Calculated properties

compound & space group & case & theory & remark & volume [Å³ per atom] & experiment \\
\hline
Sc2LiGa3 & #156 & - & r2SCAN & - & 17.8 & - \\
CsCdSb & P63/mmc & - & PBEsol & - & 39.1 & - \\
Ti2InN MAX phase & - & - & optB86b-vdW & - & 14.3 & - \\
PtMn & #166 & - & HSE06 & not the ground state; doubtful & 12.9 & PtMn (P4/mmm): volume = 13.79 Å³/atom (diffraction) \\
La2Cl3I3 & P-6 & - & r2SCAN & - & 32.6 & - \\
In2BNP2 & #8 & uniaxial strain ∥ [001]: -1.5% & optPBE-vdW & - & 17.6 & - \\
fergusonite YTaO4 & #15 & - & PET-OMAD-S (machine-learned potential) & - & 12.1 & YTaO4 (P2/c): volume = 12.22 Å³/atom (diffraction) \\
HfZrSnS6 & #8 & - & HSE06+D3(BJ) & - & 21.6 & - \\
Al4TiGeO10 & #38 & - & BEEF-vdW & - & 10.4 & - \\
LaPtIn3 & #107 & +1% biaxial strain parallel to (001) & PET-OMAD-S (machine-learned potential) & doubtful: it relaxed to a cell whose proportions differ from the given one's by over 8% & 24.4 & - \\
ordered AlP0.25As0.75 & #25 & uniaxial strain ∥ [001]: -3% & PET-MAD-S 1.6 (machine-learned potential) & - & 22.1 & - \\
SrPd2Sn & #12 & - & PBEsol & - & 23.3 & - \\
L21 TaCo2Ga & - & -1.2% biaxial strain parallel to (001) & r2SCAN & - & 12.8 & unstrained TaCo2Ga (Fm-3m): volume = 12.99 Å³/atom (diffraction) \\
HfMn2O6 & #162 & - & PBEsol & not the ground state & 10.1 & - \\
TaVPt2Al2 & #115 & - & PBEsol & - & 17.4 & - \\
YAlGe & #187 & - & PET-OMat-S (machine-learned potential) & - & 20.9 & YAlGe (Cmcm): volume = 20.31 Å³/atom (diffraction) \\
LaCo2SiGe & I4mm & - & PBEsol & doubtful: it relaxed to a cell whose proportions differ from the given one's by over 8% & 16.1 & - \\
TaV5 & #65 & - & MACE-MPA-0 (machine-learned potential) & - & 14.2 & - \\
AlIn5P6 & P-31m & - & PET-OMat-S (machine-learned potential) & - & 20.8 & - \\
Rb3CuI2 & #71 & - & SG4 & - & 48.1 & - \\
In7PAs6 & #160 & - & r2SCAN+D4 & - & 27.8 & - \\
Zr4AuCu & #65 & - & HSE06 & - & 20.4 & - \\
CuNi4Al5 & P4/mmm & - & PET-OMat-S (machine-learned potential) & - & 12.2 & - \\
SrMgPdSnGe & #20 & - & rev-vdW-DF2 & - & 23.6 & - \\